Simulation summary

Calculations on CsMg4P3 (P4/mmm) with r²SCAN yield a magnetic moment of 0.00 μB/atom.
Calculations on Nd2Rh4Sn3 (Cmce) with r²SCAN, with independent particles yield a film's extinction coefficient k at 365 nm of 2.40 and a film's refractive index n at 365 nm of 2.41.
As measured, BaSe3 (P-421m) has a band gap of 1.6 eV (powder, optical absorption edge). Calculations on BaSe3 (P-42_1m) with DD-r²SCANH with spin-orbit coupling yield a calculated band gap of 2.10 eV.
Calculations on As2TeSe2 (0001) (R3m) with r²SCAN yield a surface energy of 0.07 J/m2.
With r²SCAN, we obtain for GeO (110) (P2_12_12_1) a surface energy of 0.30 J/m2.
Calculations on BaV4O9 (P2/c) with r²SCAN+U yield a calculated least direct gap of 1.14 eV and a calculated band gap with spin-orbit coupling of 1.14 eV.
With Boltzmann equation in r²SCAN+rVV10, we obtain for BiCuTe2 (P3m1) (temperature: 300) a mean lattice thermal conductivity at 300 K by the Boltzmann equation in r2SCAN of 1.45 W/(m K), a lattice thermal conductivity in its worst direction at 300 K by the Boltzmann equation in r2SCAN of 1.22 W/(m K), a ratio of the best direction's lattice thermal conductivity to the worst's at 300 K by the Boltzmann equation in r2SCAN of 1.28, a mean width of the phonons, as a share of their frequency, at 300 K by the Boltzmann equation in r2SCAN of 4.28 % and a share of the lattice thermal conductivity that is tunnelling between modes at 300 K by the Boltzmann equation in r2SCAN of 5.41 %.
Calculations on AgMg2GaS4 (I-42m) with HSE06 yield a formation energy of -1.11 eV/atom.
With r²SCANh, we obtain for LiCaGaN2 (P2_1/c) (remark: without LO-TO splitting) a highest zone-center phonon of 644 cm-1.
With Boltzmann equation in r²SCAN+rVV10, we obtain for InAl4As5 (Imm2) a share of the lattice thermal conductivity that is tunnelling between modes at 300 K by the Boltzmann equation in r2SCAN of 0.66 %, a ratio of the best direction's lattice thermal conductivity to the worst's at 300 K by the Boltzmann equation in r2SCAN of 1.76, a lattice thermal conductivity in its worst direction at 300 K by the Boltzmann equation in r2SCAN of 18.81 W/(m K), a mean width of the phonons, as a share of their frequency, at 300 K by the Boltzmann equation in r2SCAN of 0.35 % and a mean lattice thermal conductivity in r2SCAN with dispersion forces at 300 K of 25.5 W/(m K).
Calculations on ScSn2 (Cmcm) with r²SCAN yield a calculated band gap of 0.00 eV.
With HSE06, we obtain for BeZnSi2P4 (I-4) a calculated band gap of 1.97 eV.
Calculations on Cd2Sn2SbP3 (C2) with TASK yield a calculated excess of the least direct gap over the band gap in TASK of 0.00 eV.
With r²SCAN, contact part, we obtain for mullite-type Bi2Fe4O9 a contact hyperfine field at Fe of 28.2 T.
With r²SCAN+U, we obtain for ZnNiSi2O6 (110) (C2/c) a surface energy of 1.05 J/m2.
With r²SCAN, we obtain for Ti5Ru3 (P4/mmm) a bulk modulus of 189 GPa.
With HSE06, with a whole hole, we obtain for PaCl5 (C2/c) (element: Cl, hole: whole) a first inflection of the Cl K edge in HSE06 of 2819.5 eV, a first peak of the Cl K edge in HSE06 of 2820.1 eV, a cross-section at the first peak of the Cl K edge in HSE06 of 0.053 Mb and a tallest peak of the Cl K edge in HSE06 of 2826.4 eV.
Calculations on Ga2TeS2 (Cc) with HSE06 yield a calculated band gap of 1.50 eV.
With r²SCAN, for the best-conducting or the mean polarisation, we obtain for Cr2AlB2 MAB phase (remark: above a zero of ε1 at 0.66 eV that is too damped to count) an energy of the lowest plasmon for the best-conducting or the mean polarisation of 23.27 eV.
Experiment gives RuAs2 (Pnnm) a density of 8.25 g/cm³ (anduoite (marcasite type)). Calculations on marcasite-type RuAs2 with r²SCAN yield a density of 8.24 g/cm³, an energy above competing phases of -139 meV/atom and a cohesive energy of 4.46 eV/atom.
Calculations on scheelite SrWO4 (001) with r²SCAN yield a semilocal ionisation energy of 7.60 eV and a semilocal electron affinity of 2.65 eV.
Calculations on Al2SnCl8 (40-1) (C2/c) with r²SCAN+rVV10 yield a surface energy of 0.12 J/m2.
Calculations on ThRhCd2 (011) (Cmcm) with r²SCAN yield a work function of 3.54 eV.
Calculations on Ti5Ir (Cmmm) with r²SCAN yield a bulk modulus of 137 GPa.
With r²SCANh, we obtain for pyrochlore Ho2Sn2O7 a static dielectric constant of 18.3.
Calculations on ScTi2Al5 (I4/mmm) with r²SCAN yield a bulk modulus of 105 GPa.
Calculations on zinc-blende MgS with a fit to the RPA's screening (on r²SCAN's bands) yield an inverse range of the screening of 1.19 Å⁻¹.
Calculations on HfMoO4 (Cmmm) with r²SCAN+U, with HSE06's ε∞ yield a static dielectric constant of 25.1.
Calculations on Sc2SbS (111) (Pnma) with r²SCAN+rVV10 yield a surface energy of 1.11 J/m2.
With r²SCAN, we obtain for chalcopyrite CuBSe2 a magnetic moment of 0.00 μB/atom.
Calculations on CdGeO3 (C2/c) with r²SCAN+rVV10 yield a shear modulus of 41 GPa and a Young's modulus of 111 GPa.
Calculations on Zn2Sn2SbP3 (011) (P222_1) with r²SCAN yield a surface energy of 0.66 J/m2.